| Crystal | Symmetry | Method | Cell volume per atom [A^3/atom] | experiment |
|---|---|---|---|---|
| CaGeSe2 | Pm | r2SCAN meta-GGA | 25.6 | - |
| Pd4C | Pm-3m | r2SCAN meta-GGA | 13.8 | - |
| Ti3Nb2MoB4 | Amm2 | r2SCAN meta-GGA | 11.8 | - |
| La2SnO | P4/nmm | r²SCAN+rVV10 | 26.3 | - |
| Zr3SnO8 | P1 | r2SCAN meta-GGA | 11.9 | - |
| Zn2Si2AsP3 | C2 | r²SCAN+rVV10 | 19.3 | - |
| Ca3YNi8 | R3m | DFT-LDA | 14.1 | - |
| Hf8AsTe7Se32 | C2/m | vdW-DF-cx | 25.6 | - |
| CsGdSiS4 | P2_12_12_1 | r2SCAN meta-GGA | 27.6 | volume 27.00 Å³/atom (diffraction) |
| Ti5S2 | C2/c | r2SCAN meta-GGA | 15.3 | - |
| Ca(SH)I | P6_3mc | r²SCAN+rVV10 | 27.0 | - |
| Pd5SnSe2 | I4/mmm | r²SCAN+rVV10 | 18.0 | - |
| Sc2Zr3N4 | C2/m | r2SCAN meta-GGA | 13.2 | - |
| InGaO3 | R-3 | r2SCAN meta-GGA | 11.1 | InGaO3 (P63/mmc): volume 11.42 Å³/atom (diffraction) |
| ReOs | P-6m2 | r2SCAN meta-GGA | 14.3 | - |
| Cs24Pr7WO24 | Cm | r²SCAN0 | 28.0 | - |